Simulation summary

When niobium diarsenide (C2/m) (started as C2/m) is calculated with PET-OMat-S (machine-learned potential), the incompressibility is 110 GPa.
We ran MEAM (force field) on L12 TiNi3 (Pm-3m) and found that its incompressibility is 155 GPa.
When CdI2-type hafnium ditelluride is calculated with rev-vdW-DF2, the V/N is 29.8 Å^3/atom.
When ReZrSe₄ (Cmmm) is calculated with rMS-RPBEl, the enthalpy of formation is -0.37 eV per atom.
When ordered Sn₀.₅₆₂₅Si₀.₄₃₇₅ (P3m1) (at 6 GPa) is calculated with r2SCAN, the volumetric strain is -8.410 %.
When fluorine (R3̄m) (at 2 GPa) is calculated with r2SCAN+D4, the electron band mass is 1.51 m0.
When CdMg₄S₃Te₂ (Imm2) is calculated with WC, the V/N is 27.0 Å^3/atom.
When Y4Zn3Ga (R-3m) is calculated with mBEEF (remark: doubtful: it includes the strain energy of another functional's geometry), the enthalpy of formation is -0.48 eV per atom.
When Hf3SnS5Se3 (P3m1) is calculated with HSE06, the theoretical band-gap energy is 1.21 eV.
We ran PBEsol on ZrPd₂Sb (P6₃/mmc) and found that its V/N is 18.2 Å^3/atom.
When Mg₄Te₂I₃Br (Cm) is calculated with GW (G0W0 from r2SCAN), the theoretical band-gap energy is 2.91 eV.
When ZrTi2Pd5 (P4/mmm) is calculated with r2SCAN, the electronic DOS in a window of about ±0.4 eV centered on the Fermi energy is 0.654 states/eV per atom and the E − E(Imm2 ordering) is -6.433 meV atom⁻¹.
We ran mBEEF on Si20H46N2O2Zn2 (P-1) (remark: doubtful: it includes the strain energy of another functional's geometry) and found that its enthalpy of formation is -0.14 eV per atom.
We ran r2SCAN on YPd5Se (P4/mmm) (+1.5% uniaxial strain along [001]) and found that its theoretical band-gap energy is 0.00 eV.
When Mg₂Pb₂Zn₃S₇ (Cm) (on the lattice of Mg2Cd2Zn3S7) is calculated with r2SCAN, the theoretical smallest direct gap is 2.691 eV.
When ScTaNi₄Ga₂ (P6̄m2) is calculated with PBEsol+DMFT, the largest long-lived d-shell local moment in the paramagnetic state is 0.041 Bohr magnetons, the max. instantaneous d moment is 1.030 Bohr magnetons and the quasiparticle mass enhancement is 1.138.
When Mo₂Re₂S₇Se (P3m1) (at 0.5 GPa) is calculated with r2SCAN+D3(BJ), the theoretical band-gap energy is 0.00 eV.
When Ca₂LaNaSe₄ (Cmmm) is calculated with PET-OMAD-S (machine-learned potential), the softest optical mode frequency at q = 0 (negative if unstable) is 57.10 cm⁻¹.
When Ag₄InSn₂Sb (Pmm2) is calculated with r2SCAN (remark: doubtful: it relaxed to a cell whose proportions differ from the given one's by over 8%), the electronic DOS in a window of about ±0.2 eV centered on the Fermi energy is 0.353 states/eV per atom.
When Ba₂SrCdTe₄ (P2/m) is calculated with HSE06, the theoretical smallest direct gap is 1.571 eV and the hole conductivity effective mass (directional harmonic mean) is 0.364 m0.
When ZrNbPt12Sb2 (I4/mmm) is calculated with vdW-DF-cx (remark: doubtful: it includes the strain energy of another functional's geometry), the enthalpy of formation is -0.46 eV per atom.
We ran rMS-RPBEl on NbMo₂Mn₆Si₃ (C2/m) and found that its electronic DOS in a window of about ±0.4 eV centered on the Fermi energy is 0.723 states/eV per atom.
When Ti₃SiO (Cmcm) is calculated with PBEsol, the softest optical mode frequency at q = 0 (negative if unstable) is 171.3 cm⁻¹.
When indium oxide (P6₃mc) (at 12 GPa) is calculated with PBEsol, the V/N is 11.8 Å^3/atom. As measured, In2O3 (R-3c) at ambient pressure has a volume of 12.61 Å³/atom (diffraction).
We ran MGGAC on RbKCu2C4 (P-4m2) (remark: doubtful) and found that its hole conductivity effective mass (directional harmonic mean) is 1.189 m0.
We ran MACE-MPA-0+D3(BJ) (machine-learned potential) on C₆H₁₃ClN₂ (Cmc2₁) (at 3 GPa) (remark: doubtful: it relaxed to a cell whose proportions differ from the given one's by over 8%) and found that its V/N is 8.1 Å^3/atom. Measurements on C6H13ClN2 (Cmc21) at ambient pressure find a volume of 8.63 Å³/atom (295 K, diffraction).
We ran v2-sregTM on CuAuSn (I4/mmm) (+1% biaxial strain in the (001) plane) and found that its electronic DOS in a window of about ±0.2 eV centered on the Fermi energy is 0.303 states/eV per atom.
When Cr₃NbV₂N₆ (P3m1) is calculated with PBEsol (remark: doubtful), the enthalpy of formation is -0.86 eV per atom.
When MgSiS3 (C2/c) is calculated with HSE06+BSE, the index of refraction at 589 nm (excitons included) is 2.495.
We ran PET-OMat-S (machine-learned potential) on CuCrCl₃Br (P1) (remark: not the ground state) and found that its incompressibility is 5 GPa.
When CaWMnP₂ (I4̄m2) is calculated with PBEsol, the enthalpy of formation is -0.60 eV per atom.
When Nb₂MoAl (Fm3̄m) is calculated with MS1, the electronic DOS in a window of about ±0.4 eV centered on the Fermi energy is 0.855 states/eV per atom.